{"formula": "Al₃Fe₂Ru", "sg": "P4/mmm", "xc": "PBEsol+DMFT", "largest lasting moment of a d shell in the paramagnet [μB]": 0.688, "largest instantaneous moment of a d shell [μB]": 1.783, "mass enhancement of the quasiparticles": 1.774}
{"formula": "PdZnF6", "sg": "R-3", "xc": "WC", "volume [Å³ per atom]": 12.0, "measured": "volume 12.10 Å³/atom (diffraction)"}
{"formula": "SnZnCu₂S₄", "sg": "I4̄2m", "case": "mercury substituting for zinc (Hg(Zn)), substitution level 1/4", "xc": "HSE", "remark": "doubtful: it includes the strain energy of another functional's geometry", "substitution energy [eV]": 1.53}
{"formula": "Sn₂Pb₂S₃Te", "sg": "P1̄", "xc": "LDA", "remark": "doubtful: it includes the strain energy of another functional's geometry", "formation energy [eV per atom]": -0.43}